Computed values

Task: estimate the r2SCAN meta-GGA result for ThNiSn [F-43m].
Answer: volume 24 A^3/atom
In the lab, it shows a volume of 23.35 Å³/atom (diffraction).

Task: estimate the r2SCAN meta-GGA result for rock-salt CoO [Fm3̄m, no. 225].
Answer: modulus of rigidity 69 GPa and E 185 GPa
In the lab, it shows a shear modulus of 72 GPa (polycrystal, 298 K) and a Young's modulus of 186 GPa (cubic, 293 K, polycrystal average from single-crystal data).

Q: What does HSE06+MBD-FI (on r2SCAN+U+rVV10's structures) give for Ca₂VCl₆ (calcium vanadium chloride) [C2/m, no. 12] (scheme: MBD-FI, parts: layers)?
A: The E_exf (HSE06+MBD-FI) is 8.7 meV/Å^2.

Task: estimate the r2SCAN meta-GGA result for FeCoAl [P3m1].
Answer: volume 12 A^3/atom

Q: What does DD-r2SCANH with spin-orbit coupling give for ordered Mg₀.₂₅Cd₀.₇₅Te [P4̄3m, no. 215]?
A: The computed band gap is 2.1 eV.

Q: What does derived from AMSET without the carriers' screening of phonons (r2SCAN's bands fitted to HSE06's, with spin-orbit coupling), and from the phonons' Boltzmann equation (r2SCAN+rVV10) give for CaCd₂Se₃ (calcium cadmium selenide) [Imm2, no. 44]?
A: The maximum p-type thermoelectric figure of merit at 600 K (κ_L scaled from 300 K) is 0.285.

Q: What does PET-MAD, by classical dynamics at 300 K give for CaScPd₂ intermetallic [P4/mmm, no. 123] (temperature: 1200)?
A: The linear thermal expansion coefficient at 300 K from molecular dynamics with a universal interatomic potential is 16.4 ppm/K.

Task: estimate the derived from AMSET without the carriers' screening of phonons (r2SCAN's bands fitted to HSE06's, with spin-orbit coupling), and from the phonons' Boltzmann equation (r2SCAN) result for Cu₂GaAlSeS₃ [P1, no. 1].
Answer: maximum p-type thermoelectric figure of merit at 600 K (κ_L scaled from 300 K) 0.234

Q: What does r2SCAN with the coupling to phonons give for In₃Se₂S₂ [C2/m, no. 12]?
A: The linear specific heat coefficient γ_el (r2SCAN, incl. any SOC correction) is 4.76 mJ/(mol K²).

Q: What does r2SCAN+rVV10 give for CdAl₁₂O₁₉ (cadmium aluminum oxide) [P6₃/mmc, no. 194]?
A: The formation energy is -3.2 eV atom⁻¹.

Task: estimate the r2SCAN+rVV10 result for Cd₂Zn₂Te₃Se [C2, no. 5].
Answer: volume 30 A^3/atom

Task: estimate the r2SCAN meta-GGA result for calcite-type AlBO₃ [R3̄c, no. 167].
Answer: net magnetic moment μ 0.0 μB per atom